DFT results

crystal	symmetry	system	functional	result	expt.
CsCrV2O7	P2/c	-	r²SCAN+U	bulk modulus 69 GPa	-
cubic La3SbI3	#214	-	r²SCAN+rVV10	volume 38.0 Å³/atom	volume = 37.27 Å³/atom (diffraction)
cubic La3SnI3	#214	compare: elements	RPBE	volume in RPBE 41.81 Å³ per atom; formation energy in RPBE -1.196 eV per atom	-
Zr2Fe3Al	P63/mmc	-	r2SCAN	volume 15.3 Å³/atom	-
orthorhombic CaGa	#63	(150) surface	r2SCAN	work function 2.90 eV	-
monoclinic GeI2Br2	#15	(210) surface	r²SCAN+rVV10	surface energy 0.12 J/m2	-
tetragonal KAgSe	#129	-	r²SCAN+rVV10	bulk modulus 34 GPa	-
triclinic CaPbZr2O6	#1	-	r²SCANh	magnetic moment 0.00 μB/atom	-